{"formula": "Ca(OH)2", "sg": "P-3m1", "xc": "DFT (PBE)", "bulk modulus [GPa]": 28, "measured": "bulk modulus 39.6 GPa (trigonal portlandite (brucite group), single crystal, Brillouin spectroscopy)"}
{"formula": "LiGaO2", "sg": "Pna21", "xc": "r²SCANh", "bulk modulus [GPa]": 97}
{"formula": "cubic BaZrO3", "sg": "Pm-3m", "xc": "rVV10", "bulk modulus [GPa]": 152}
{"formula": "rhombohedral NbLiO3", "sg": "No. 161", "xc": "PBE0", "bulk modulus [GPa]": 116, "measured": "bulk modulus 115.4 GPa (single crystal, 298 K, constant E, Reuss value from measured single-crystal elastic constants)"}
{"formula": "rutile (TiO2)", "xc": "PBE0", "bulk modulus [GPa]": 242, "measured": "bulk modulus 206 GPa (rutile)"}
{"formula": "TlSe-type InTlSe2", "xc": "r²SCAN, Reuss's bound, as under hydrostatic pressure", "bulk modulus [GPa]": 26}
{"formula": "Tl3AsSe3", "sg": "R3m", "xc": "revPBE+D3", "bulk modulus [GPa]": 24}
{"formula": "NaCl-type KI", "xc": "vdW-DF2", "bulk modulus [GPa]": 13, "measured": "bulk modulus 11.9 GPa"}
{"formula": "rutile-type CoF2", "xc": "PET-OMat, Reuss's bound at 300 K, on a structure that the potential relaxed and DFT didn't", "bulk modulus [GPa]": 91, "measured": "bulk modulus 108.7 GPa"}
{"formula": "cubic Na", "sg": "No. 229", "xc": "DFT (PBEsol)", "bulk modulus [GPa]": 8, "measured": "bulk modulus 6.3 GPa (bcc)"}
{"formula": "Ga2ZnO4 spinel", "xc": "DFT (r2SCAN)", "bulk modulus [GPa]": 198, "measured": "bulk modulus 233 GPa (spinel)"}
{"formula": "rock-salt BaO", "sg": "No. 225", "xc": "LAK", "bulk modulus [GPa]": 74, "measured": "bulk modulus 72 GPa (powder)"}
{"formula": "AlScO3 perovskite", "xc": "vdW-DF-cx", "bulk modulus [GPa]": 219, "measured": "bulk modulus 218 GPa (GdFeO3-type perovskite, isothermal, from high-pressure compression)"}
{"formula": "tetragonal MoBaO4", "xc": "r²SCAN+D3, under hydrostatic pressure", "bulk modulus [GPa]": 65, "measured": "bulk modulus 56 GPa (scheelite, high-pressure synchrotron powder X-ray diffraction)"}
{"formula": "tetragonal CsPb2Br5", "sg": "I4/mcm", "xc": "HSEsol", "bulk modulus [GPa]": 15, "measured": "bulk modulus 11.5 GPa (tetragonal layered, high-pressure diffraction)"}
{"formula": "Ti2GeC MAX phase", "sg": "P63/mmc", "xc": "rVV10", "bulk modulus [GPa]": 150, "measured": "bulk modulus 211 GPa (298 K, compression)"}
{"formula": "K2Mg(CO3)2", "sg": "R-3m", "xc": "revPBE+D3, Reuss's bound, as under hydrostatic pressure", "bulk modulus [GPa]": 47, "measured": "bulk modulus 57 GPa (single crystal, synchrotron single-crystal XRD in a diamond-anvil cell)"}
{"formula": "W", "case": "r2SCAN-optimized structure", "xc": "RPA", "bulk modulus [GPa]": 329, "measured": "bulk modulus 311 GPa (293 K)"}
{"formula": "rock-salt BaSe", "xc": "revPBE+D3", "bulk modulus [GPa]": 38, "measured": "bulk modulus 39.6 GPa (298 K, isothermal)"}
{"formula": "BaMgF4", "sg": "Cmc21", "xc": "BEEF-vdW, Reuss's bound, as under hydrostatic pressure", "bulk modulus [GPa]": 53, "measured": "bulk modulus 60.65 GPa (orthorhombic, 293 K, adiabatic, Hill average of measured single-crystal constants, ultrasonic pulse)"}
{"formula": "Pb5Ge3O11", "sg": "P3", "xc": "revTPSS", "bulk modulus [GPa]": 34, "measured": "bulk modulus 39.44 GPa (trigonal, single crystal, 298 K, Hill average of single-crystal constants, adiabatic, resonance)"}
{"formula": "spinel Sn3N4", "xc": "OFR2", "bulk modulus [GPa]": 179, "measured": "bulk modulus 149 GPa (γ, spinel, equation of state)"}
{"formula": "monoclinic LiN3", "sg": "No. 12", "xc": "DFT (r2SCAN)", "bulk modulus [GPa]": 38, "measured": "bulk modulus 19.1 GPa (equation of state)"}
{"formula": "hexagonal close-packed Zn", "xc": "PBE, Reuss's bound, as under hydrostatic pressure", "bulk modulus [GPa]": 57, "measured": "bulk modulus 59.8 GPa (hcp)"}